compound, space group, system, experiment, theory, remark, result
Sc₂IrCu, "Immm, no. 71", -, -, LDA (VWN), -, electronic DOS in a window of about ±0.4 eV centered on the Fermi energy 0.622 states/eV per atom
Rh2ZnGa, P4/mmm, -, -, DFT (r2SCAN), -, minimum optical phonon frequency ω_min at the Γ point (imaginary modes negative) 128.2 cm-1
SrCaZnAs2, Cmc21, -, -, DD-r²SCANH, -, theoretical minimum direct band gap 1.664 eV
MgTeSe₄, "P2/c, no. 13", -, -, DFT (r2SCAN), -, electronic DOS in a window of about ±0.4 eV centered on the Fermi energy 0.413 states/eV per atom
In₅N₄P, "R3m, no. 160", under 20 GPa, -, DFT (PBEsol), without LO-TO splitting, highest optical phonon frequency at Γ 649 cm-1
antiperovskite Sr3SnO, Pm-3m, +1.2% biaxial strain in the (001) plane, -, DFT (r2SCAN), -, strain-induced change in total energy 2.556 meV atom⁻¹; average in-plane stress (tensile positive) 1.218 GPa
Ca₄Mg₂BiAsSb₂, "Pm, no. 6", -, -, HLE17, -, hole eff. mass (directional harmonic avg.) 0.305 m₀
Ba2BiNbO6, C2/m, +1.6% uniaxial strain along [001], "Ba2BiNbO6 (double perovskite, R-3): band gap = 2.8 eV (film, 300 K, UV-vis-NIR absorption)", DFT (r2SCAN), -, theoretical band gap Eg 2.33 eV
La₂Zr₂O₇, "C2/m, no. 12", -, -, DFT (PBEsol), -, Debye characteristic temperature from elastic data 278.7 K
Ir4Sn7Pb, P-43m, -, -, PET-MAD-S 1.6 (machine-learned potential), -, atomic volume 21.9 Å^3/atom
MnBi₂O₆, "P-31m, no. 162", -, -, PET-OMat-S (machine-learned potential), not the ground state, atomic volume 14.0 Å^3/atom
TiSi, "Cmcm, no. 63", -, -, DFT (r2SCAN), -, atomic volume 14.8 Å^3/atom
RhCu₂In, "P4/mmm, no. 123", -, -, DFT (r2SCAN), -, formation energy from the elements -0.19 eV per atom
MnCu₂SnTe₃Se, "Cm, no. 8", -, -, PBEsol+DMFT, -, largest lasting magnetic moment of any d shell in the paramagnetic regime 4.350 μ_B; largest equal-time local magnetic moment of any d shell 4.401 μ_B
Ba3SnTi2O9, P-3m1, -, -, rigid-ion Morse (force field), -, atomic volume 13.2 Å^3/atom
YMoGa, P4/nmm, -, -, SevenNet-l3i5 (machine-learned potential), doubtful: it relaxed to a cell whose proportions differ from the given one's by over 8%, atomic volume 20.7 Å^3/atom
Ta₃WCN₃, "Pm, no. 6", -, -, DFT (r2SCAN), -, atomic volume 10.7 Å^3/atom
CoAl₂, "P-62m, no. 189", -, -, DFT (PBEsol), -, minimum optical phonon frequency ω_min at the Γ point (imaginary modes negative) 156.0 cm-1
SiSSe, Cmmm, at 2 GPa, -, r²SCANh, -, theoretical minimum direct band gap 2.956 eV
Ba₂AgAs, "R-3m, no. 166", -, -, PET-MAD-S 1.6 (machine-learned potential), -, bulk modulus K 25 GPa
La2ScSbTe6, Cm, -, -, MACE-MPA-0+D3(BJ) (machine-learned potential), -, formation energy from the elements -1.02 eV per atom
ZnGa₂GeN₄, "I-42m, no. 121", "(001) biaxial strain, ε = +3%", -, DFT (r2SCAN), -, perpendicular strain ε⊥ along the (001) normal -3.445 %
AgCu₂, "Immm, no. 71", -, -, MS1, -, electronic DOS in a window of about ±0.2 eV centered on the Fermi energy 0.271 states/eV per atom; ⟨vF⟩ 10.78 10⁵ m/s
ZrVNb₂N₄, "P3m1, no. 156", -, -, DFT (PBEsol), -, formation energy from the elements -1.37 eV per atom
Ga5N4As, I-4m2, -, -, DFT-LDA, -, electronic DOS in a window of about ±0.2 eV centered on the Fermi energy 0.081 states/eV per atom
RbCdTlCl₆, "P312, no. 149", lattice fixed to that of CsCdTlCl₆, -, GW (G0W0@HSE06), -, theoretical band gap Eg 5.30 eV
Cd2Hg2ZnSe5, Cm, -0.75% biaxial strain in the (001) plane, -, AM05, -, theoretical band gap Eg 0.00 eV
Mg3Zr2, R-3m, +1% biaxial strain in the (0001) plane, -, DFT (r2SCAN), without LO-TO splitting, highest optical phonon frequency at Γ 251 cm-1
Al₅P₂As₂Sb, "R3m, no. 160", -, -, DFT (PBEsol), without LO-TO splitting, highest optical phonon frequency at Γ 444 cm-1
ZrCoNiZn, F-43m, +0.5% uniaxial strain along [111], -, PET-OMat-S (machine-learned potential), -, minimum optical phonon frequency ω_min at the Γ point (imaginary modes negative) 151.6 cm-1
HfRuI₄Br₂, "C2/m, no. 12", -, -, r²SCAN+D3(BJ), -, maximum zone-centre phonon frequency ω_max of the modelled cell 232.8 cm-1
Os, "P6₃/mmc, no. 194", -, "C44 = 259.2 GPa (single crystal, 300 K), Poisson's ratio = 0.25 (hcp), longitudinal speed of sound = 5750 m/s, or 5.75 km/s (polycrystal, 293 K), transverse speed of sound = 3340 m/s (hcp), Debye temperature = 500 K (hexagonal)", DFT (PBEsol), -, elastic stiffness constant C44 279.0 GPa; maximum zone-centre phonon frequency ω_max of the modelled cell 224.1 cm-1; Poisson's ratio (Voigt–Reuss–Hill average) 0.242; longitudinal wave speed cL in a polycrystal 5.987 km/s; polycrystalline transverse sound velocity 3.493 km/s; Debye characteristic temperature from elastic data 479.7 K